First-principles data

According to DFT-r2SCAN, Ti$_5$Ga$_3$ (space group P6$_3$/mcm) has an atomic volume of 16.4 Å³ per atom. In experiments on Ti5Ga3 (P63/mcm), the volume is 16.55 Å³/atom (diffraction).

According to DFT-r2SCAN, Y8ZnSe4S3 (space group R-3m) has an optical reflectivity R at 450 nm of 27 %, an optical reflectivity R at 550 nm of 42 %, an optical reflectivity R at 633 nm of 50 % and an optical reflectivity R at 650 nm of 51 %.

According to DFT-r2SCAN, TlInO$_3$ (space group R-3) has an electric field gradient V$_{zz}$ at O of -5.18 ×10²¹ V/m², an EFG asymmetry parameter η at the O site of 0.79, a size of the O NMR quadrupolar coupling C$_Q$ of 3.21 MHz and a highest O NQR frequency of 0.878 MHz.

At the DFT-r2SCAN level, the 119Sn nuclear gamma resonance (NGR) spectrum of CaIn$_4$Sn (space group Cmcm) shows a Sn Mössbauer isomer shift with respect to CaSnO$_3$ or SnO$_2$ of 2.73 mm/s, a Mössbauer quadrupole splitting of tin of 1.10 mm/s, an electric field gradient V$_{zz}$ at Sn of -13.0 ×10²¹ V/m² and an EFG asymmetry parameter η at the Sn site of 0.33.

According to DFT-r2SCAN, AlTaO$_4$ (aluminum orthotantalate) (space group Pnc2) has a size of the Ta NMR quadrupolar coupling C$_Q$ of 2445 MHz and a highest Ta NQR frequency of 524 MHz.

According to DFT-r2SCAN, Ba8RhIn2 (space group C2/m) (remark: metallic, and in good metals electrons carry most of the heat) has a K/μ of 2.14, a longitudinal speed of sound of 1.98 km s⁻¹, a transverse speed of sound of 1.06 km s⁻¹, a mean sound velocity v$_m$ of 1.19 km s⁻¹, a T$_{Debye}$ of 95 K and a glass limit of κ$_{lat}$ of 0.17 W/mK.

At the DFT-r2SCAN level, Hf$_2$Zn$_2$In (space group P4/mbm) shows an average Bader volume per Hf atom of 16.2 Å3, an average Bader volume per Zn atom of 18.2 Å3 and an average Bader volume per In atom of 23.3 Å3.

According to DFT-r2SCAN, TaNa2PN4 (space group I-4) has an E$_f$ of -0.93 eV/atom.

According to DFT-r2SCAN, CoRuZnGa (space group I-4m2) has a spectral width of the hyperbolic regime of 0.00 eV and a mean imaginary part of the interband dielectric function from 800 to 2500 nm of 33.

According to r²SCAN+rVV10, Bi$_2$CdF$_{12}$ (space group P-1) has an atomic volume of 14.3 Å³ per atom.

At the r²SCAN+rVV10 level, BaCaMgSe$_3$ (space group Cmcm) shows a ⟨q$_{Bader}$⟩(Ba) of 1.48 e, a ⟨q$_{Bader}$⟩(Ca) of 1.48 e, a ⟨q$_{Bader}$⟩(Mg) of 1.63 e and a ⟨q$_{Bader}$⟩(Se) of -1.53 e.

According to DFT-r2SCAN, TlMnIO$_6$ (space group P312) has an atomic volume of 15.4 Å³ per atom.

According to DFT-r2SCAN, Pt7Ag5 (space group Pmm2) has a L* (CIELAB colour) of 85, a CIE 1976 a* coordinate of 0.00, a CIELAB b* of 6 and a chroma C* of 6.

At the DFT-r2SCAN level, RbLi4Zn3F12 (space group Im-3) shows a magnetization of 0.054 T and a spin polarisation P(E$_F$) of -100 %.

According to DFT-r2SCAN, Ca$_3$Pd$_2$Au$_9$ (space group Immm) has a L* (CIELAB colour) of 76, a CIE 1976 a* coordinate of 1, a CIELAB b* of -1 and a chroma C* of 1.

According to DFT-r2SCAN, Sc12Ni5Sn (space group Immm) has a n(Sn 5p) per atom summed over filled states of 3.6 and a tin 5p band centre (filled states only, Fermi level at zero) of -2.52 eV.

According to DFT-r2SCAN, Fe$_6$Rh$_5$Ir (space group Immm) has a DOS at E$_F$ with SOC of 0.81 per eV per atom and a cohesive energy with SOC of 5.24 eV/atom.

At the r²SCAN shifted to the HSE06 gap level, YScUO$_6$ (space group P-31c) shows a refractive index for 589 nm light polarised normal to the c axis of 2.13 and a refractive index along the c axis at 589 nm of 1.97.

According to DFT-r2SCAN, MgIrAsO$_6$ (space group P-31c) has a free-carrier plasma frequency of 0.71 eV, an RMS Fermi velocity of 1.60 ×10⁵ m/s, a ρ·λ of 167 ×10⁻¹⁶ Ω m², a lowest free-carrier plasma energy of 0.07 eV, a ħω_p (max) of 0.87 eV and a ρ × λ (best axis) of 112 ×10⁻¹⁶ Ω m².

According to DFT-r2SCAN, AuZn$_3$ (space group P6$_3$/mmc) has a ⟨q$_{Bader}$⟩(Au) of -1.13 e and a ⟨q$_{Bader}$⟩(Zn) of 0.38 e.

At the DFT-r2SCAN level, InHfS$_2$ (space group R-3m) shows a sulfur 3p band centre (filled states only, Fermi level at zero) of -4.34 eV.

According to r²SCAN+rVV10, MgSn$_2$Te$_4$ (space group C2/m) has a closest Te–Te contact distance of 2.85 angstrom, a Sn–Te nearest-neighbor distance of 2.86 angstrom and a Mg–Te nearest-neighbor distance of 2.96 angstrom.

At the DFT-r2SCAN level, Ba$_2$CaZn$_3$ (space group Cmmm) shows a free-carrier plasma frequency of 3.08 eV, an RMS Fermi velocity of 3.98 ×10⁵ m/s, a ρ·λ of 21.9 ×10⁻¹⁶ Ω m², a lowest free-carrier plasma energy of 2.79 eV, a ħω_p (max) of 3.27 eV and a ρ × λ (best axis) of 18.9 ×10⁻¹⁶ Ω m².

At the r²SCAN+rVV10 level, La$_2$PdTe$_3$ (space group Pnma) shows a n(La 5d) per atom summed over filled states of 1.9, a n(La 4f) per atom summed over filled states of 0.2, an occupied La 4f band center relative to the valence band maximum of -1.82 eV, a n(Pd 4d) per atom summed over filled states of 9.4, an occupied Pd 4d band center relative to the valence band maximum of -2.67 eV and a n(Te 5s) per atom summed over filled states of 1.7.

At the DFT-r2SCAN level, K4Mg2PbSn (space group Amm2) shows an energy separation between the two highest valence bands of 0.21 eV.

At the DFT-HSE06 level, Ca$_3$Al$_2$Sn$_3$ (space group Pnma) shows a theoretical E$_g$ (with SOC) of 0.00 eV.

At the r²SCAN + SOC level, CsHgAuS$_2$ (space group Cmme) shows a SOC-corrected r2SCAN band gap of 1.87 eV.

According to DFT-r2SCAN, BaPt$_2$S$_4$ (space group P2$_1$/m) has an E$_f$ of -1.04 eV/atom.

At the DFT-r2SCAN level, Ni$_8$GeP$_2$ (space group Immm) shows a DOS at the Fermi level of 0.60 per eV per atom.

According to DFT-r2SCAN, HfSb (space group P2$_1$3) has a G of 59.5 GPa, an elastic modulus (E) of 153 GPa, a Poisson ratio of 0.28, a ρ of 11.3 g/cm^3, a hydrostatic bulk modulus of 117 GPa and an elastic anisotropy index Aᵁ of 0.35.

At the r²SCAN+U level, La$_2$CoHfO$_6$ (space group P2$_1$/c) shows an average Bader volume per La atom of 17.9 Å3, an average Bader volume per Co atom of 9.2 Å3, an average Bader volume per Hf atom of 9.6 Å3 and an average Bader volume per O atom of 13.0 Å3.

At the DFT-HSE06 level, CsLaCo$_2$Br$_8$ (space group R-3) shows a max abs(m) in Co atomic spheres of 2.59 μ_B.